DFT results

Task: estimate the PBEsol result for V2Ru3In [P4/mmm].
Answer: density of states N(E) averaged over approximately E_F ± 0.4 eV 0.980 states/eV per atom and largest normal-mode wavenumber at the simulation cell's Brillouin-zone center 276.3 cm⁻¹

Task: estimate the PBEsol result for NbWSi [Pnma].
Answer: density of states N(E) averaged over approximately E_F ± 0.4 eV 0.611 states/eV per atom, Hill-averaged shear modulus G_H 104.1 GPa, E_VRH 272.8 GPa, Poisson's ratio (Hill) 0.311, polycrystalline longitudinal sound velocity 5.864 km/s and transverse acoustic velocity v_T in polycrystalline form 3.073 km/s

Task: estimate the r²SCAN result for In2Al4N5P [P3m1].
Answer: density of states N(E) averaged over approximately E_F ± 0.4 eV 0.042 states/eV per atom

Q: What does r²SCAN+rVV10 give for Co2B [I4/mcm]?
A: The density of states N(E) averaged over approximately E_F ± 0.4 eV is 0.648 states/eV per atom, the degree of spin polarisation around E_F is -59.94 % and the max. atomic spin moment m_s is 1.431 μ_B.
Experiment gives Co2B (I4/mcm) an ordered moment of 0.764 μB (for Co, saturation magnetization).

Task: estimate the AM05 result for CuInGe2O6 [R3].
Answer: density of states N(E) averaged over approximately E_F ± 0.4 eV 0.673 states/eV per atom

Q: What does SCAN give for Ti2CoAl8 [P4/mmm] (in the unit cell of Zr2CoAl8)?
A: The density of states N(E) averaged over approximately E_F ± 0.4 eV is 0.473 states/eV per atom.

Q: What does WC give for Nb2VAu2 [Fmmm]?
A: The density of states N(E) averaged over approximately E_F ± 0.4 eV is 0.743 states/eV per atom.

Task: estimate the HSE06 result for Sc3HfZr2Ni6 [C2/m] (under biaxial strain of +2% in the (001) plane, other dimensions fixed).
Answer: density of states N(E) averaged over approximately E_F ± 0.4 eV 0.550 states/eV per atom, ΔE vs. the undeformed cell 9.936 meV atom⁻¹ and average in-plane stress (tensile positive) 4.693 GPa

Task: estimate the TM result for Ti2V4CN5 [P3m1] (on the lattice of Ti2W4CN5).
Answer: density of states N(E) averaged over approximately E_F ± 0.4 eV 0.518 states/eV per atom, degree of spin polarisation around E_F -1.99 % and max. atomic spin moment m_s 0.568 μ_B

Q: What does rVV10 give for D022 VNi3?
A: The density of states N(E) averaged over approximately E_F ± 0.4 eV is 0.838 states/eV per atom.

Q: What does HSE03 give for TaNb7Mo4 [I4/mmm]?
A: The density of states N(E) averaged over approximately E_F ± 0.4 eV is 0.842 states/eV per atom and the mixing energy relative to Ta2Mo and Nb2Mo in the P4/mmm structure is 4.053 meV atom⁻¹.

Task: estimate the LDA result for RuRhPt4Al6 [I4/mmm].
Answer: density of states N(E) averaged over approximately E_F ± 0.4 eV 0.285 states/eV per atom

Q: What does r²SCAN give for Nb3Mo2Co [P4/mmm]?
A: The density of states N(E) averaged over approximately E_F ± 0.4 eV is 0.851 states/eV per atom.

Q: What does WC give for TiZr5N6 [P4/mmm]?
A: The density of states N(E) averaged over approximately E_F ± 0.4 eV is 0.355 states/eV per atom.

Task: estimate the HISS result for HfZrPd4 [Cmmm].
Answer: density of states N(E) averaged over approximately E_F ± 0.4 eV 0.404 states/eV per atom and mixing energy relative to HfPd2 and ZrPd2 in the I4/mmm structure -0.216 meV atom⁻¹

Task: estimate the HSE06 result for La5Au [P4/mmm].
Answer: density of states N(E) averaged over approximately E_F ± 0.4 eV 1.242 states/eV per atom

Q: What does HSE06 give for Ir2Co5NiGe4 [Fmm2] (remark: doubtful: the cell isn't fully relaxed)?
A: The density of states N(E) averaged over approximately E_F ± 0.4 eV is 0.315 states/eV per atom, the degree of spin polarisation around E_F is -23.23 % and the max. atomic spin moment m_s is 1.985 μ_B.

Q: What does PBEsol give for AgAu [Pmma]?
A: The density of states N(E) averaged over approximately E_F ± 0.4 eV is 0.279 states/eV per atom, the largest normal-mode wavenumber at the simulation cell's Brillouin-zone center is 174.0 cm⁻¹ and the mixing energy relative to Au and Ag in the P63/mmc structure is -59.03 meV atom⁻¹.

Task: estimate the vdW-DF3-opt2 result for ZnCdGeSiAs4 [I-4].
Answer: density of states N(E) averaged over approximately E_F ± 0.4 eV 0.181 states/eV per atom

Task: estimate the WC result for Zr3Sc3Ru2Au4 [I4/mmm].
Answer: density of states N(E) averaged over approximately E_F ± 0.4 eV 0.793 states/eV per atom

Q: What does r²SCAN give for FePt4 [C2/m]?
A: The density of states N(E) averaged over approximately E_F ± 0.4 eV is 0.964 states/eV per atom, the degree of spin polarisation around E_F is -12.50 % and the max. atomic spin moment m_s is 3.292 μ_B.

Task: estimate the HSE06 result for Mg2CoZn3 [R-3m].
Answer: density of states N(E) averaged over approximately E_F ± 0.4 eV 0.391 states/eV per atom, Hill-averaged shear modulus G_H 53.83 GPa, E_VRH 134.1 GPa, stiffness matrix element C11 151.7 GPa, stiffness matrix element C12 58.87 GPa and stiffness matrix element C13 45.57 GPa

Task: estimate the PBEsol result for Hf4SeS [Amm2].
Answer: density of states N(E) averaged over approximately E_F ± 0.4 eV 0.456 states/eV per atom

Q: What does HSE06 give for MoNi3Al2 [P4/mmm]?
A: The density of states N(E) averaged over approximately E_F ± 0.4 eV is 0.469 states/eV per atom.

Q: What does r²SCAN give for Ba4Sc4As3P [I4mm]?
A: The density of states N(E) averaged over approximately E_F ± 0.4 eV is 0.884 states/eV per atom, the largest normal-mode wavenumber at the simulation cell's Brillouin-zone center is 297.1 cm⁻¹ and the mixing energy relative to BaScAs and BaScP in the P4/nmm structure is 1.048 meV atom⁻¹.

Task: estimate the TM result for MgMoS4 [P2/c].
Answer: density of states N(E) averaged over approximately E_F ± 0.4 eV 0.232 states/eV per atom

Task: estimate the r²SCAN result for ZrNi6Si4 [P-6m2].
Answer: density of states N(E) averaged over approximately E_F ± 0.4 eV 0.479 states/eV per atom

Q: What does r²SCAN give for Hf3Pd [P4/mmm]?
A: The density of states N(E) averaged over approximately E_F ± 0.4 eV is 0.933 states/eV per atom and the largest normal-mode wavenumber at the simulation cell's Brillouin-zone center is 155.3 cm⁻¹.

Task: estimate the AM05 result for Mg3CdGe8 [R-3m].
Answer: density of states N(E) averaged over approximately E_F ± 0.4 eV 0.269 states/eV per atom

Q: What does LDA give for Ba2Rh4Ge2AsP [Amm2]?
A: The density of states N(E) averaged over approximately E_F ± 0.4 eV is 0.502 states/eV per atom.

Task: estimate the HSEsol result for Li2La4Pd3Pt3 [I4/mmm].
Answer: density of states N(E) averaged over approximately E_F ± 0.4 eV 0.339 states/eV per atom

Q: What does PBEsol give for Ba2BeAs2 [Cmc2_1]?
A: The density of states N(E) averaged over approximately E_F ± 0.4 eV is 0.168 states/eV per atom and the largest normal-mode wavenumber at the simulation cell's Brillouin-zone center is 499.1 cm⁻¹.